Calculated properties

formula; space group; case; lab value; functional; remark; result
TlI; I4/mmm; neutral Tl vacancy, under +1% of biaxial strain in the (001) plane, 32-atom cell, I-rich; -; PBE; doubtful; formation energy 0.3 eV
orthorhombic CoB (001) surface; Pnma; film thickness 7.8 Å; -; PBEsol; -; "⟨d_NN⟩ 1.908 Å; height difference between the highest and lowest nuclei in the film 6.581 Å; closest atom–atom distance 1.736 Å"
rhombohedral ordered Ge1.5Si1.5N4; R3; neutral Ge monovacancy, 28-atom supercell, elemental reference states; -; SevenNet-0 (machine-learned potential); -; formation energy 8.1 eV
BP; P63/mmc; sheet, 3 layers; -; rev-vdW-DF2; -; E_vac − E_CBM 5.1 eV
orthorhombic Ga3NAs2 (100) surface; Imm2; film thickness 7.6 Å; -; PBE; -; ionization potential (IP) 5.2 eV
monoclinic LaMn2Ir2As12; C2/m; -; -; r2SCAN; -; magnetization M 0.1 Bohr magnetons per atom
orthorhombic Ge5Si; Imm2; neutral Si self-interstitial, (001) biaxial strain ε = -0.75%, 54-atom cell, Ge-rich limit; -; PET-MAD-S 1.6 (machine-learned potential); -; formation energy 4.0 eV
rhombohedral Mo3CP2; R32; -; -; PBEsol; -; "elastic constant C33 523.3 GPa; elastic constant C44 185.4 GPa"
chalcopyrite CuInTe2; -; -; formation enthalpy -107.1 kJ/mol; SevenNet-l3i5 (machine-learned potential); -; formation energy from the elements -0.3 eV atom⁻¹
β-Ga2Se3; Cc; (010) surface, 11.7 Å film; -; SevenNet-0 (machine-learned potential); -; surface energy per unit area 0.2 J/m^2
tetragonal Ag2S; P4_32_12; -; Ag2S (P21/c): volume 18.95 Å³/atom (diffraction); PBEsol; -; atomic volume 19 Å3/atom
rhombohedral ordered CdSn0.5Ge0.5O3; R3; neutral interstitial Cu, periodic cell with 40 atoms; -; PBE; -; maximum atomic displacement in the host lattice 0.256 Å